Simulation summary

According to LDA, LiScNiSi (No. 216) has a theoretical lowest direct bandgap of 1.149 eV.

At the rVV10 level, C₈O₄Se₂ (No. 58) (at p = 2 GPa) shows a theoretical lowest direct bandgap of 0.976 eV.

According to WC, B2 BaSe has a theoretical lowest direct bandgap of 1.231 eV. When BaSe (NaCl structure, Fm-3m) is measured, the smallest direct gap is 3.66 eV (2 K, at X).

According to DD-r2SCANH, Na₅H₄F (No. 166) ((0001) in-plane biaxial strain of +1%, no out-of-plane cell relaxation) has a theoretical lowest direct bandgap of 7.070 eV.

At the GW (G0W0@PBE) level, Cd₄SSe₃ (No. 25) (using the Hg₄SSe₃ cell parameters) shows a theoretical lowest direct bandgap of 1.220 eV.

According to MVS, MgAlInGeO₆ (No. 146) (using the MgAlInSnO₆ cell parameters) has a theoretical lowest direct bandgap of 3.857 eV.

At the HSE06 level, LiNbO3-type MgTiO₃ (No. 161) (ε_biax = -1% in the (0001) plane) shows a theoretical lowest direct bandgap of 5.410 eV, a m_h* (harmonic average over directions) of 1.904 m_e, an E_strained − E_unstrained of 2.612 meV per atom and an avg. in-plane stress (+ = tension) of -4.182 GPa. Experimentally, unstrained MgTiO3 (geikielite, R-3) has a band gap of 3.7 eV.

At the HSE06+D3(BJ) level, C₁₀H₄Br₂N₄S₄ (No. 14) (at p = 2 GPa) shows a theoretical lowest direct bandgap of 1.923 eV and a m_h* (harmonic average over directions) of 1.014 m_e.

At the HSE12s level, CuGa₂SbSe₂ (No. 119) shows a theoretical lowest direct bandgap of 0.419 eV.

According to HSE06+D3(BJ), C₃H₆N₁₀O₃ (No. 1) has a theoretical lowest direct bandgap of 2.552 eV and a m_h* (harmonic average over directions) of 1.890 m_e.

At the LDA level, MgZn₂O₃ (No. 119) (ε_biax = +1% in the (110) plane) shows a theoretical lowest direct bandgap of 1.360 eV. Experimentally, MgZn2O3 (alloy, P63mc) has a band gap of 3.99 eV (film, optical transmission).

According to r2SCAN, In₂MoWN₆ (No. 146) has a theoretical lowest direct bandgap of 2.103 eV.

According to r2SCAN, La₄Cu₄O₄SSe₃ (No. 99) (+1.6% strain along [110], no Poisson relaxation) has a theoretical lowest direct bandgap of 1.848 eV.

According to HSE06, Au₂CdGeS₄ (No. 31) has a theoretical lowest direct bandgap of 2.318 eV.

According to EV93, RbCdCl₂Br (No. 123) has a theoretical lowest direct bandgap of 2.563 eV.

At the HSE06 level, H₈NC₃Cl (No. 14) (uniaxial strain ε = +1.2% along [010]) shows a theoretical lowest direct bandgap of 7.120 eV and a m_h* (harmonic average over directions) of 3.227 m_e.